First-principles data

ullmannite-type BiIrTe
functional: HSE06
remark: doubtful: the k-points may have missed a band edge, or a crossing of bands
calculated widest band gap in the vicinity of the Fermi level: 1.208 eV
calculated highest occupied to lowest unoccupied eigenvalue gap: 1.208 eV

O$_4$SrW (C2/c, monoclinic), substitutional titanium impurity at the tungsten site (TiW), on 1 of 4 sublattice sites
functional: HSE06
calculated widest band gap in the vicinity of the Fermi level: 3.578 eV
calculated highest occupied to lowest unoccupied eigenvalue gap: 2.118 eV
total magnetic moment per cell: 2 μ_B
max. atomic spin moment m$_s$: 0.783 μ_B

F$_4$IrO$_2$Rb$_2$ (C2/m, monoclinic)
functional: HSE06
remark: doubtful
calculated widest band gap in the vicinity of the Fermi level: 1.677 eV

Al$_3$GaN$_4$ (R3m, rhombohedral)
functional: r2SCANh
calculated widest band gap in the vicinity of the Fermi level: 4.173 eV
calculated highest occupied to lowest unoccupied eigenvalue gap: 4.173 eV
observed: Al3GaN4 (alloy, P63mc): band gap 5.2 eV (film, doped, 295 K, photoluminescence)

ZrO2 (Pca21)
functional: LDA
calculated widest band gap in the vicinity of the Fermi level: 3.775 eV
calculated highest occupied to lowest unoccupied eigenvalue gap: 3.775 eV
observed: ZrO2 (phase not stated): band gap 5.6 eV

CoPS (Pca21)
functional: LDA
calculated widest band gap in the vicinity of the Fermi level: 1.097 eV
calculated highest occupied to lowest unoccupied eigenvalue gap: 1.097 eV
observed: CoPS (pyrite-type derivative, tetragonal): band gap 0.4 eV (298 K)

As$_2$NaO$_7$Sc (C2, monoclinic)
functional: LDA
calculated widest band gap in the vicinity of the Fermi level: 3.936 eV
calculated highest occupied to lowest unoccupied eigenvalue gap: 3.936 eV

Sb$_3$ScSe$_4$Te$_2$ (P1, triclinic), neutral antimony vacancy defect (VSb) (site 2 of 3), 30 atoms/cell
functional: HSE06+D3(BJ)
calculated widest band gap in the vicinity of the Fermi level: 1.131 eV
calculated highest occupied to lowest unoccupied eigenvalue gap: 0.000 eV

Ruddlesden-Popper Ba$_2$O$_4$Sn, substitutional niobium impurity at the tin site (NbSn), on 1 of 5 sublattice sites
functional: HSE06
calculated widest band gap in the vicinity of the Fermi level: 3.378 eV
calculated highest occupied to lowest unoccupied eigenvalue gap: 1.348 eV
total magnetic moment per cell: 1 μ_B
max. atomic spin moment m$_s$: 0.539 μ_B

GaN
functional: DD-RSH-CAM
calculated widest band gap in the vicinity of the Fermi level: 3.714 eV
calculated highest occupied to lowest unoccupied eigenvalue gap: 3.714 eV
observed: band gap 3.44 eV (hexagonal, 298 K)

clinohedrite (CaH$_2$O$_5$SiZn), neutral silicon vacancy defect (VSi), 40 atoms/cell
functional: HSE06
calculated widest band gap in the vicinity of the Fermi level: 2.459 eV
calculated highest occupied to lowest unoccupied eigenvalue gap: 2.459 eV
total magnetic moment per cell: 2 μ_B
max. atomic spin moment m$_s$: 0.728 μ_B

alpha-O$_2$Pb
functional: CAM-B3LYP
remark: doubtful
calculated widest band gap in the vicinity of the Fermi level: 2.843 eV
calculated highest occupied to lowest unoccupied eigenvalue gap: 2.843 eV
observed: O2Pb (β, P42/mnm): optical gap 1.7 eV